Calculated properties

1. rhombohedral Mn$_{3}$FeSi$_{4}$ (R3), double counting: fixed, bands: r2scan, kelvin: 600: r2SCAN+DMFT at 600 K with a fixed double counting, paramagnetic, with an assumed rate for phonons ρ (paramagnetic, DMFT, T = 600 K) 186 micro-ohm cm
2. cubic Sr$_{3}$CaO$_{4}$ (Pm$\bar{3}$m): r2SCANh high-frequency dielectric constant 3.39, minimum optical phonon frequency at q = 0 98 cm⁻¹, maximum zone-center phonon frequency with LO-TO splitting 502 cm⁻¹
3. monoclinic Mo$_{5}$Cr$_{11}$ (Pm), spin polarization neglected: r2SCAN+rVV10 incompressibility 274 GPa
4. orthorhombic BaCuScS$_{3}$(130) (Cmcm): r²SCAN surface energy per unit area 0.5 J/m²
5. CaGa4O7 (C2/c), (111) surface: r²SCAN surface energy per unit area 1.1 J/m²
6. rhombohedral Mn$_{2}$InCr$_{3}$Se$_{8}$ (R$\bar{3}$m): r²SCAN minimum optical vibrational frequency 66 cm⁻¹
7. monoclinic Cu$_{2}$VO$_{3}$(AsO$_{4}$) (Cc): Meep, on r2SCAN+U with the gap of HSE06 wire-grid extinction ratio (ER) at λ = 365 nm 0.0 dB, TM transmittance of the wire-grid polarizer at 365 nm 96 %
8. elpasolite Rb$_{2}$NaAlF$_{6}$ (Fm$\bar{3}$m): r²SCAN phononic thermal conductivity κ$_{ph}$ parallel to the crystallographic a axis at 300 K from the BTE at the r2SCAN level 2.93 W/m-K, lattice thermal conductivity along the b axis at 300 K (BTE, r2SCAN) 2.93 W/m-K, lattice contribution to the c-axis thermal conductivity at 300 K from Boltzmann transport theory at the r2SCAN level 2.93 W/m-K, phonon mean free path at 50% cumulative lattice thermal conductivity at 300 K (BTE, r2SCAN) 22.3 nm, isotope-pure κ$_{ph}$ at T = 300 K, averaged over directions (BTE, r2SCAN) 2.94 W/m-K, τ$_{4ph}$⁻¹/τ$_{tot}$⁻¹ for heat-carrying modes (r2SCAN-BTE, T = 300 K) 16.8 %
9. monoclinic K$_{3}$Ca$_{2}$SbO$_{6}$ (C2/m): r2SCAN0 magnetic moment 0.0 μ_B/atom
10. trigonal PbSiTeO$_{6}$ (P312): r²SCAN largest eigenvalue of κ$_{lat}$ (r2SCAN, phonon BTE, T = 300 K) 6.98 W/m-K, increase in κ$_{L}$ from natural abundance to isotopically pure at 300 K in r2SCAN 1.2 %
11. Ba4LaO5 (I4/m): r²SCAN calculated electronic band gap 0.0 eV
12. hexagonal CaP (P$\bar{6}$2m): r²SCAN theoretical density 2.45 g/cm^3, E$_{compound}$ − E$_{competing}$ phases -35 meV/atom, cohesive energy of the solid 4.02 eV/atom
13. beta-BiFeO$_{3}$: r²SCAN magnetic moment 0.0 μ_B/atom [measured: BiFeO3 (perovskite): saturation moment per atom 0.01 μB (in a saturating field, 5 K, weak ferromagnetism of canted antiferromagnet, epitaxial film, SQUID magnetometry)]
14. Cu2HgSiTe2Se2 (Fmm2), (001) surface: r²SCAN surface energy per unit area 0.3 J/m²
15. Sr2MgWO6 (I4/m): evGW0 calculated electronic band gap 5.4 eV [measured: optical gap 3.6 eV (at room temperature, from the onset of optical absorption)]
16. cubic MgPdTe (F$\bar{4}$3m): r2SCAN+rVV10 magnetic moment 0.0 μ_B/atom
17. orthorhombic Bi$_{2}$TeS$_{2}$ (Pnma): r2SCAN+rVV10 incompressibility 22 GPa
18. orthorhombic NbNiB$_{2}$ (Pnma): r²SCAN theoretical density 7.52 g/cm^3, E$_{compound}$ − E$_{competing}$ phases -34 meV/atom, cohesive energy of the solid 6.52 eV/atom, total DOS at the Fermi energy 0.23 per eV per atom
19. Tl2Te3 (C2/c), (20-1) surface: r2SCAN+rVV10 surface energy per unit area 0.4 J/m²
20. double perovskite strontium copper tellurate: Boltzmann equation in the hybrid HSE06 HSE06 BTE fraction of phonon thermal conductivity arising from intermode tunneling at 300 K 18.63 %, average phonon broadening relative to mode frequency at 300 K from the BTE with the HSE06 hybrid functional 5.37 %
21. rhombohedral Ti$_{3}$WC$_{4}$ (R$\bar{3}$m): Ziman's formula (on r2SCAN's electron-phonon coupling, with PBEsol's spin-orbit correction) relative increase in electron-phonon resistivity with temperature at 300 K in r²SCAN (spin-orbit correction included, if any) 0.412 % per K
22. fcc Co: r²SCAN maximum on-site magnetic moment 1.95 μ_B, magnetization 1.98 T, modulus of the electron spin polarization P(E$_{F}$) 59 %, lowest energy among non-FM spin configurations, referenced to FM 265 meV per magnetic atom [measured: saturation magnetisation 1.759 T (γ); Co (cubic close-packed (fcc), nanocrystalline, Fm-3m): ordered moment 1.8 μB (film, 21.6 nm, for Co, 300 K, SQUID magnetometry)]
23. tetragonal AgMg$_{2}$GaTe$_{4}$ (I$\bar{4}$2m): r2SCAN+rVV10 phononic thermal conductivity κ$_{ph}$ parallel to the crystallographic a axis at 300 K from the BTE at the r2SCAN level 2.57 W/m-K, lattice thermal conductivity along the b axis at 300 K (BTE, r2SCAN) 2.57 W/m-K, lattice contribution to the c-axis thermal conductivity at 300 K from Boltzmann transport theory at the r2SCAN level 2.47 W/m-K, phonon mean free path at 50% cumulative lattice thermal conductivity at 300 K (BTE, r2SCAN) 74.1 nm, isotope-pure κ$_{ph}$ at T = 300 K, averaged over directions (BTE, r2SCAN) 2.57 W/m-K, τ$_{4ph}$⁻¹/τ$_{tot}$⁻¹ for heat-carrying modes (r2SCAN-BTE, T = 300 K) 24.4 %
24. tetragonal Ag$_{2}$ZnSiS$_{4}$ (I$\bar{4}$2m): ensemble Monte Carlo (on r2SCAN's valleys corrected by HSE06) percentage fall in electron velocity from its maximum on doubling the field 29 %, electron v$_{d}$,max 1.73 10⁷ cm/s, field required for 90% of maximum electron velocity 52 kV/cm, Monte Carlo electron mobility along the field 420 cm2/V·s, field E$_{peak}$ of maximum electron drift velocity 69 kV/cm, mean electron energy ⟨E⟩ (F = 100 kV/cm) 0.520 eV
25. monoclinic PbNb$_{2}$O$_{6}$ (C2/c): HSE06 average volume per atom 13 Å³ per atom [measured: PbNb2O6 (R3m): volume 13.62 Å³/atom (diffraction)]
26. monoclinic GaV$_{3}$O$_{8}$ (Cm): HSE06 MFP below which phonons contribute 50% of κ$_{lat}$ at 300 K (HSE06, BTE) 21.3 nm, four-phonon scattering fraction for heat-carrying phonons at 300 K (BTE, HSE06) 6.3 %
27. NaTi(HPO4)(PO4) (Pc): r2SCAN+U formation enthalpy -2.5 eV/atom
28. Sc2CoCuSn2 (P3m1): r2SCAN+rVV10 magnetic moment 0.0 μ_B/atom
29. tetragonal Y$_{2}$CoAl$_{8}$ (P4/mmm): r2SCAN, from the Fermi surface mean plasma frequency 4.50 eV
30. YMoN2 (C2/m): r²SCAN theoretical density 7.46 g/cm^3, E$_{compound}$ − E$_{competing}$ phases 174 meV/atom, cohesive energy of the solid 5.97 eV/atom, total DOS at the Fermi energy 0.17 per eV per atom
31. hexagonal LuYO$_{3}$ (P6$_{3}$/mmc): r²SCAN formation enthalpy -3.8 eV/atom
32. monoclinic Zr$_{4}$GeSi$_{3}$ (P2$_{1}$/m): r2SCAN, Reuss's bound at 300 K Reuss bulk modulus K$_{R}$ at 300 K (r2SCAN) 139.5 GPa